A sheet of SnZnSe2 (space group R3m) (3-layer) was studied in PBE0@PBE, where its computed smallest direct gap equals 1.495 eV.

Within r2SCAN, the point defect F_O (site 1 of 3) in MgSc2GeO6 (space group P2_1/c) (1 out of 24) is found to have a computed widest gap near the Fermi level of 3.497 eV and a computed gap between filled and empty levels of 0.898 eV.

Within PET-MAD-S 1.6+D3(BJ) (machine-learned potential), Ag3NbS4 (space group P-43m) is found to have a volume of 27 Å³/atom.

Within PBEsol, rutile germanium oxide is found to have a volume of 9 Å³/atom. As measured, it has a volume of 9.21 Å³/atom (diffraction).